Simulation summary

orthorhombic Pb2CdSnTe4 (Cccm) by PET-OMat-S (machine-learned potential) => cell volume per atom 33.1 Å³ per atom
hexagonal TiNi7 (P-6m2), lattice fixed to that of VNi7 by DFT-LDA (remark: doubtful) => N(E) within ~0.2 eV of E_F 1.534 states/eV per atom, spin polarisation near the Fermi level -29.28 %
orthorhombic AgCNSe (Pnnm), biaxially strained by -2.4% in the (010) plane by DFT (r2SCAN) => largest N–ligand distance in the first coordination shell 1.170 Å, lattice strain perpendicular to the (010) planes 1.678 %
trigonal AgNi8CuSn2 (P3m1) by DFT (r2SCAN) => cell volume per atom 12.6 Å³ per atom
cubic TiFe4Zn (F-43m), biaxially strained by +1.6% in the (110) plane, cell otherwise fixed by DFT (r2SCAN) (remark: doubtful) => N(E) within ~0.2 eV of E_F 0.830 states/eV per atom, spin polarisation near the Fermi level -43.99 %, largest local magnetic moment (spin contribution) 2.198 μB
C6H6N2OS2 (P21), at 1 GPa by vdW-DF2 => cell volume per atom 11.2 Å³ per atom [experiment: C6H6N2OS2 (P21) at ambient pressure: volume = 11.79 Å³/atom (203 K, diffraction)]
tetragonal RhCo3Ag3Cu (P-4m2) by DFT (PBEsol) => reflectance at 589 nm 66.47 %, index of refraction at 589 nm 2.268, k at 589 nm 4.046, index of refraction at 193 nm 1.141, k at 193 nm 1.529
tetragonal Co4Pd4Ni (I4/mmm) by DFT (PBEsol) => net spin moment 1.04 Bohr magnetons per atom
orthorhombic La4SbTe3 (Cmmm) by PET-MAD-S 1.6 (machine-learned potential) (remark: without LO-TO splitting) => highest-frequency Γ mode without LO–TO splitting 142 cm⁻¹
hexagonal FePdS2 (P-6m2), under an applied pressure of 4 GPa by DFT (PBEsol) => N(E) within ~0.2 eV of E_F 0.848 states/eV per atom, ⟨v_F⟩ 2.574 10⁵ m/s, spin polarisation near the Fermi level -22.93 %, largest local magnetic moment (spin contribution) 0.803 μB, MAE density (easy axis if positive) -0.383 MJ/m³, M_orb for the most magnetic atomic species 0.045 μB
orthorhombic VAu2 (Cmcm), biaxially strained by -1.5% in the (001) plane, cell otherwise fixed by DFT (PBEsol) (remark: doubtful: the cells may differ in a second way, such as a distortion that only some of them made, so their differences needn't come from the stated change) => N(E) within ~0.4 eV of E_F 0.926 states/eV per atom
ZrZnPbAl (Pmmm), -0.8% biaxial strain in the (001) plane by DFT (r2SCAN) (remark: doubtful) => ⟨v_F⟩ 6.153 10⁵ m/s
orthorhombic Ta11Mo (Immm) by PET-MAD-S 1.6 (machine-learned potential) => formation enthalpy -0.03 eV/atom
hexagonal Y2NbCu6 (P6/mmm) by PET-OMat-S (machine-learned potential) => formation enthalpy -0.04 eV/atom
rhombohedral ScInS2 (R-3m) by DFT (r2SCAN) => unit-cell parameter a 3.757 Å, cell length c 22.30 Å, ρ 4.091 g/cm^3, mean nearest-neighbor separation 2.738 Å
AuCu4In3 (P3m1) by TM (remark: doubtful: it includes the strain energy of another functional's geometry) => formation enthalpy 0.19 eV/atom
orthorhombic InAlBi2 (Pmn21) by DFT (PBEsol) => cell volume per atom 34.8 Å³ per atom
rhombohedral Hg6S3Se2Te (R3m) by Stillinger-Weber (force field) => bulk modulus K 56 GPa
hexagonal TiO2 (titania) (P63/mmc) by MACE-MPA-0+D3(BJ) (machine-learned potential) => cell volume per atom 24.7 Å³ per atom [experiment: TiO2 (P42/mnm): volume = 10.41 Å³/atom (diffraction)]
orthorhombic Co2Ni3Cu2Al7 (Amm2), biaxially strained by -3% in the (010) plane by DFT (r2SCAN) => cell volume per atom 11.4 Å³ per atom
tetragonal Cs2ScBr5 (P4/mmm) by hybrid DFT (HSE06) => stiffness matrix element C33 39.15 GPa, stiffness matrix element C44 3.70 GPa, ν_H 0.271, longitudinal acoustic velocity (polycrystalline average) 2.130 km/s, isotropic aggregate V_S 1.194 km/s, Debye temperature from elastic wave velocities 113.7 K
tetragonal NbCo3Al2 (P4/mmm) by TM => N(E) within ~0.2 eV of E_F 0.498 states/eV per atom
paraelectric LN by hybrid DFT (HSE06) => ρ 4.669 g/cm^3, mean nearest-neighbor separation 1.968 Å, unit-cell parameter a 5.167 Å, cell length c 13.64 Å, average distance from the Nb site to its 6 nearest neighbors 1.975 Å [experiment: a = 5.138, c = 13.499 Å (diffraction); LiNbO3 (trigonal 3m, R3c): density = 4.64 g/cm³ (single crystal)]
GeSc2Se4, two-dimensional crystal by hybrid DFT (HSE06) (remark: doubtful) => electron affinity 4.75 eV
orthorhombic CrMnIrNi (Pmmm) by DFT (PBEsol) (remark: not the ground state; doubtful) => N(E) within ~0.2 eV of E_F 1.069 states/eV per atom, ⟨v_F⟩ 2.966 10⁵ m/s, G_VRH 174.9 GPa, Young's modulus E in the Hill approximation 441.3 GPa, ν_H 0.261, longitudinal acoustic velocity (polycrystalline average) 6.472 km/s
monoclinic Sr2ZnO2I2 (C2/m) by hybrid DFT (HSE06) => computed band gap 4.57 eV
trigonal CdTiN2 (P3m1) by DFT (PBEsol) (remark: doubtful: the cell is unstable against strain in DFT) => stiffness matrix element C11 161.3 GPa, stiffness matrix element C12 272.8 GPa, stiffness matrix element C13 110.3 GPa, stiffness matrix element C33 391.9 GPa, stiffness matrix element C44 23.34 GPa
monoclinic PtGe3SSe3 (Cm) by DFT (r2SCAN) (remark: doubtful: it relaxed to a cell whose proportions differ from the given one's by over 8%) => conduction-band effective mass 0.45 m_0
InB5P3Sb3 (P3m1) by hybrid DFT (HSE06) (remark: doubtful: it includes the strain energy of another functional's geometry) => formation enthalpy 0.08 eV/atom
cubic Hg4STe3 (P-43m), biaxially strained by -1.5% in the (001) plane by Stillinger-Weber (force field) => energy relative to the unstrained structure 2.391 meV per atom, direction-averaged in-plane stress σ_ip (positive for tension) -0.814 GPa
monoclinic MnRuI6 (C2/m) by hybrid DFT (HSE06) => net spin moment 0.87 Bohr magnetons per atom
ZrTiSnS6 (R3), +1% biaxial strain in the (0001) plane by HSE06+D3 => computed band gap 1.19 eV